Q: What does rev-vdW-DF2 give for ScCuS2 in P3m1 (ε = +1.6% along [0001], all other strain components zero)?
A: The average electron effective mass is 0.74 m₀.

Q: What does PBEsol give for WMoCuAl5 in P4/mmm?
A: The wavenumber of the lowest-lying optical phonon at the Brillouin zone centre (negative if imaginary) is 97.15 cm⁻¹.

Experimentally, CoSi2 (Fm-3m) has a volume of 12.87 Å³/atom (diffraction).
Q: What does r2SCAN give for fluorite-type CoSi2?
A: The volume is 12.5 Å³ per atom.

Task: estimate the PBEsol result for In2AlPAs2 in I-4m2.
Answer: stiffness matrix element C13 50.28 GPa, stiffness matrix element C33 92.22 GPa, stiffness matrix element C44 42.71 GPa, Poisson's ratio from the Hill-averaged bulk and shear moduli 0.285, Vickers hardness HV from an empirical formula 4.901 GPa and longitudinal sound velocity vl (polycrystalline) 4.756 km s⁻¹

When ZnS (sphalerite, F-43m) is measured, the band gap is 3.8 eV (p-type).
Q: What does HSE06@PBE give for sphalerite (ZnS) (ε = +2% along [110], all other strain components zero)?
A: The calculated minimum direct energy gap is 3.263 eV.

Q: What does HSE06 give for TiNiSi in F-43m (+2.4% uniaxial strain along [001], other dimensions held)?
A: The calculated energy band gap is 0.99 eV.

Experiment gives unstrained MgO (Fm-3m) a band gap of 7.7 eV (direct, optical).
Task: estimate the GW (G₀W₀@PBE) result for MgO in Fm-3m (+2.4% biaxial strain in the (001) plane).
Answer: calculated minimum direct energy gap 6.717 eV

Q: What does PBE give for NiCu in P4/mmm (on the lattice of AuCu)?
A: The DOS within ~0.2 eV of EF is 1.545 states/eV per atom, the mean Fermi speed is 2.152 10⁵ m/s, the spin polarization near EF is -71.71 % and the maximum atom-resolved spin moment is 0.407 μ_B.

Q: What does PBEsol give for CaC2-type BaO2 (+1.5% [110]/[001] shear strain)?
A: The strain energy is 0.329 meV per atom and the shear component of the stress tensor is 0.439 GPa.

As measured, Nb (Im-3m) has a plasma energy of 7.91 eV (from infrared Drude fit, optical) and a product of resistivity and mean free path of 3.7 10⁻¹⁶ Ω m² (the empirical constant of Goodman and Kuhn).
Q: What does PBEsol give for bcc Nb?
A: The DOS within ~0.4 eV of EF is 1.349 states/eV per atom, the polarization-averaged intraband plasma energy is 9.417 eV and the mean ρ0 × λ over crystal directions is 3.841 10⁻¹⁶ Ω m².

In the lab, unstrained Be (P63/mmc) shows a band gap of 0 eV (a metal, no gap).
Task: estimate the LDA result for Be in P63/mmc (-2.4% uniaxial strain along [0001]).
Answer: calculated energy band gap 0.00 eV

Task: estimate the PW91 result for MgZnSSe in Pmm2 ((010) plane strained biaxially by +2.4%, remaining dimensions unchanged).
Answer: calculated energy band gap 1.82 eV

Q: What does PBEsol give for LiNi2Sn in Fm-3m (remark: without LO-TO splitting)?
A: The maximum zone-center phonon frequency (no LO-TO splitting) is 411 cm⁻¹.

Task: estimate the r2SCAN0 result for zinc-blende BeS in F-43m (-3% uniaxial strain along [111]).
Answer: calculated minimum direct energy gap 7.576 eV

In experiments on SiC (P63mc), a = 3.08, c = 5.05 Å (2H (wurtzite)) and the density is 3.2 g/cm³ (2H wurtzite, single crystal, X-ray density, X-ray diffraction).
Q: What does PBEsol give for 2H-SiC in P63mc?
A: The lattice parameter a is 3.078 angstrom, the c lattice constant is 5.051 angstrom, the volumetric mass density is 3.214 g/cm3, the average nearest-neighbour interatomic distance is 1.884 angstrom, the shortest C–X distance (X in the first shell) is 1.884 angstrom and the distance from C to its farthest first-shell neighbor is 1.898 angstrom.

Experimentally, TiSb2 (I4/mcm) has a volume of 21.42 Å³/atom (293 K, diffraction).
Q: What does MACE-MPA-0 (machine-learned potential) give for TiSb2 in I4/mcm?
A: The volume is 21.5 Å³ per atom.

Q: What does PBEsol give for TiTaRhAl in P4mm?
A: The volumetric mass density is 9.588 g/cm3, the average nearest-neighbour interatomic distance is 2.721 angstrom, the lattice parameter a is 2.841 angstrom, the c lattice constant is 7.696 angstrom and the avg. NN distance at the Rh site (12 neighbors) is 2.750 angstrom.

Task: estimate the PBEsol result for AlBP2 in R3m.
Answer: GH 72.19 GPa, VRH-averaged elastic modulus E 177.2 GPa, stiffness matrix element C11 198.2 GPa, stiffness matrix element C12 48.23 GPa and stiffness matrix element C13 52.94 GPa

Task: estimate the SCAN result for NbRh3 in Pm-3m.
Answer: formation energy per atom -0.57 eV atom⁻¹

Measurements on unstrained NaNO2 (Imm2) find an optical gap of 3.22 eV (77 K, optical absorption onset).
Q: What does HSE06@PBE give for NaNO2 in Imm2 (+1% biaxial strain in the (010) plane)?
A: The calculated energy band gap is 4.35 eV.

Task: estimate the PBEsol result for ZrTi3C4 in Pm-3m.
Answer: volume 10.7 Å³ per atom

Q: What does MACE-MPA-0 (machine-learned potential) give for zinc-blende ZnSe in F-43m (+2% biaxial strain in the (001) plane)?
A: The strain energy is 3.875 meV per atom and the average in-plane stress (tensile positive) is 1.273 GPa.

Q: What does PBEsol give for K4BrCl3 in Pm-3m?
A: The K0 is 18 GPa.

Task: estimate the PBEsol result for GaAlP2 in R3m (lattice fixed to that of GaAlAs2).
Answer: hole eff. mass (directional harmonic avg.) 0.207 m₀

In experiments on Cu2O (Pn-3m), the volume is 12.97 Å³/atom (diffraction).
Q: What does WC give for cuprite Cu2O?
A: The volume is 12.8 Å³ per atom.

Experimentally, ZnO (F-43m) has a band gap of 3.27 eV (zinc blende).
Q: What does PBE0@PBE give for ZnO in F-43m?
A: The calculated energy band gap is 3.16 eV.

Q: What does r2SCAN+rVV10 give for Al2PSb in P-4m2?
A: The formation energy per atom is -0.40 eV atom⁻¹.

Q: What does PBEsol give for SnPb3Te4 in Pm-3m?
A: The transverse acoustic velocity vT in polycrystalline form is 1.882 km s⁻¹ and the Debye temperature from elastic constants is 194.2 K.

Q: What does HSE06 give for GeSi3 in Fmm2 (+2% uniaxial strain along [100]) (remark: doubtful: the step to a band edge, which was taken from another method's bands, may not hold here)?
A: The calculated energy band gap is 0.58 eV.

Task: estimate the PBE+SOC result for NaZnSb in P4/nmm (at a pressure of 3 GPa).
Answer: calculated energy band gap 0.00 eV

Q: What does PBEsol give for ScAlNAs in P3m1?
A: The average electron effective mass is 0.85 m₀.

Q: What does r2SCAN give for Ag2CuAl in P3m1?
A: The stiffness matrix element C13 is 78.65 GPa, the stiffness matrix element C33 is 194.8 GPa, the stiffness matrix element C44 is 33.97 GPa, the polarization-averaged intraband plasma energy is 7.141 eV, the in-plane Drude plasma frequency is 7.203 eV and the Drude plasma frequency for light polarized along c is 7.016 eV.